| formula | space group | system | functional | remark | computed band gap [eV] | measured |
|---|---|---|---|---|---|---|
| AlP (aluminum monophosphide) | R-3m | - | HSE06@PBE | - | 1.30 | AlP (F-43m): band gap = 2.45 eV (300 K) |
| FeNbO4 (ferric niobate) | Cmmm | AFM, alternating (110) planes | DFT (PBEsol) | - | 0.24 | FeNbO4 (phase not stated): optical gap = 2.05 eV (indirect, photoelectrolysis quantum efficiency) |
| TaW3Si8 | Cmmm | - | WC | - | 0.00 | - |
| Fe3Co2Ni7 | P-4m2 | biaxially strained by +2.4% in the (001) plane | DFT (r2SCAN) | - | 0.00 | - |
| AlCl3 (aluminium trichloride) | - | nanosheet, biaxial strain ε_∥ = +3% | DFT (r2SCAN) | - | 6.25 | - |
| CdIn2Se4 (cadmium indium selenide) | Ama2 | - | HSEsol | - | 1.24 | CdIn2Se4 (α, P-42m): band gap = 1.61 eV (83 K, indirect, photoconductivity) |
| TiO2 (titanium(IV) oxide) | P21/c | at the lattice parameters of HfO2 | rVV10 | - | 2.54 | unstrained TiO2 (I41/amd): optical gap = 3.2 eV (the edge, not the first allowed direct transition, at room temperature, by optical absorption) |
| MoVS4 | - | nanosheet, +2% in-plane uniaxial strain perpendicular to the shortest lattice vector, other dimensions fixed | vdW-DF | - | 0.00 | - |
| Ga6SeS5 | Cm | biaxially strained by +1% in the (100) plane | PBE+D3(BJ) | - | 1.22 | - |
| Ca2LaRuO6 | R-3 | at the lattice parameters of Ba2LaRuO6 | HSE06@PBE | - | 2.44 | - |
| HfWN | Cm | +2.25% shear strain between [100] and [001] | DFT (PBE) | - | 0.00 | - |
| RbNiF3 | Pm-3m | - | hybrid DFT (HSE06) | - | 6.30 | - |
| Ba2LaTaO6 | R-3 | -2.25% uniaxial strain along [0001] | DFT (PBEsol) | - | 3.50 | - |
| B2AsP | R3m | - | DFT (PBEsol) | - | 0.92 | - |
| ordered PbS0.5Te0.5 | R-3m | - | DFT (PBEsol) | - | 0.41 | - |
| TiSiO4 | F-43m | at 6 GPa | DFT (PBE) | - | 4.41 | - |
| Cs2TlBiBr6 | Fm-3m | - | DFT (PBEsol) | - | 1.61 | - |
| YAuO2 | P63/mmc | biaxially strained by +3% in the (0001) plane | HSE06@PBE | - | 3.54 | - |
| Cd3SSe2 | Immm | - | DFT (LDA) | - | 0.00 | - |
| ZrWMo2Se2Te6 | Pm | - | DFT (LDA) | - | 0.00 | - |
| Ca2HfSnO6 | Fm-3m | - | DFT (PBE) | - | 3.82 | - |
| ZrPtSe2Te2 | - | nanosheet, biaxial strain ε_∥ = +3% | HSE06@PBE | - | 0.89 | - |
| InCuNiSn | Pmn21 | at the lattice parameters of AgCuNiSn | DFT (PBE) | - | 0.00 | - |
| ordered Si0.5Ge0.5 | R-3m | under biaxial strain of -1.5% in the (11-20) plane, other dimensions fixed | PBE0@PBE | - | 1.43 | Si0.5Ge0.5 (alloy, amorphous): optical gap = 1.45 eV (film, hydrogenated a-Si,Ge:H, about 50 at.% Ge, glow discharge, Tauc plot) |
| ordered Sn0.5Ge0.5O2 | Pmn21 | uniaxial strain ∥ [100]: +1.5% | DFT (PBEsol) | - | 0.87 | - |
| ordered Zr0.5Ti0.5S2 | P-3m1 | biaxially strained by +2% in the (0001) plane | hybrid DFT (HSE06) | doubtful: the step to a band edge, which was taken from another method's bands, may not hold here | 0.85 | - |
| CdAg | Pm-3m | - | AM05 | - | 0.00 | band gap = 0 eV (metallic, no gap) |
| LiAlTe2 | I-42d | on the lattice of LiGaTe2 | hybrid DFT (HSE06) | - | 3.21 | - |
| Zr2HfO6 | I4/mmm | at a pressure of 6 GPa | DFT (r2SCAN) | - | 4.00 | - |
| Mg2SiO4 | Pbam | - | HSE06@PBE | - | 6.47 | Mg2SiO4 (forsterite, Pnma): band gap = 8.8 eV |
| rhombohedral barium metatitanate | - | - | GW (G0W0 from PBE) | - | 4.26 | BaTiO3 (tetragonal, P4mm): band gap = 3.2 eV (approximate) |
| CuO2 (copper dioxide) | P42/mnm | - | DFT (PBEsol) | - | 0.00 | - |